First-principles data

Ge-I was studied in PBE, where its calculated bandgap equals 0.0 eV. Experiment gives HfSiO4 (amorphous) a band gap of 6.0 eV. HfSiO4 [P21/c] was studied in PBE0@PBE, where its calculated bandgap equals 5.7 eV. Within r2SCAN, In2AlGaO6 [P-6m2] (1 + 1 superlattice) is found to have a calculated bandgap of 2.5 eV. Within HSE06@PBE, Cd3ZnS2Se2 [Pm] is found to have a calculated bandgap of 1.6 eV. Within PBE+D3(BJ), a sheet of GaS (two layers, turned 180°, S over a hollow) is found to have a calculated bandgap of 2.1 eV. Measurements on Mo0.5W0.5Se2 (monolayer, P63/mmc) find an optical gap of 1.65 eV (monolayer, 12 K, photoluminescence). Within GW (G0W0@PBE), WMoSe4 [P-6m2] (remark: doubtful) is found to have a calculated bandgap of 1.1 eV. Within r2SCAN, AlYO3 [R-3c] is found to have a calculated bandgap of 5.7 eV. A 2D sheet of ScSbTe3 (double layer, interlayer rotation 180°, Te–Te eclipsed across the interface) was studied in HSE06 (remark: doubtful: the step to a band edge, which was taken from another method's bands, may not hold here), where its calculated bandgap equals 0.3 eV. GdScO3 [P3m1] ((3+3) SL) was studied in PBE, where its calculated bandgap equals 3.0 eV. PdBrCl [P2/c] ((2+2) SL) was studied in GLLB-SC, where its calculated bandgap equals 1.2 eV. Experiment gives Si (Fd-3m) a band gap of 1.1 eV (diamond structure, 0 K). diamond cubic Si [Fd-3m] was studied in HSE06, where its calculated bandgap equals 1.2 eV. A 2D sheet of AsSbSe2Te (bilayer, 0° twist, Se atop As) was studied in HSE06@PBE, where its calculated bandgap equals 0.9 eV. In experiments on CuGaO2 (delafossite), the optical gap is 3.6 eV (direct absorption edge). Within GW (G0W0@PBEsol), 2H-CuGaO2 [P63/mmc] is found to have a calculated bandgap of 1.9 eV. NaAlS2 [P3m1] was studied in GW (G0W0@PBE), where its calculated bandgap equals 2.3 eV. Within PBE, Sc2NbVSi4 [Pm] ((2+2) SL) is found to have a calculated bandgap of 0.0 eV. GaBiSb2Se6 [P1] (1 + 1 superlattice) was studied in HSE06@PBE, where its calculated bandgap equals 1.8 eV.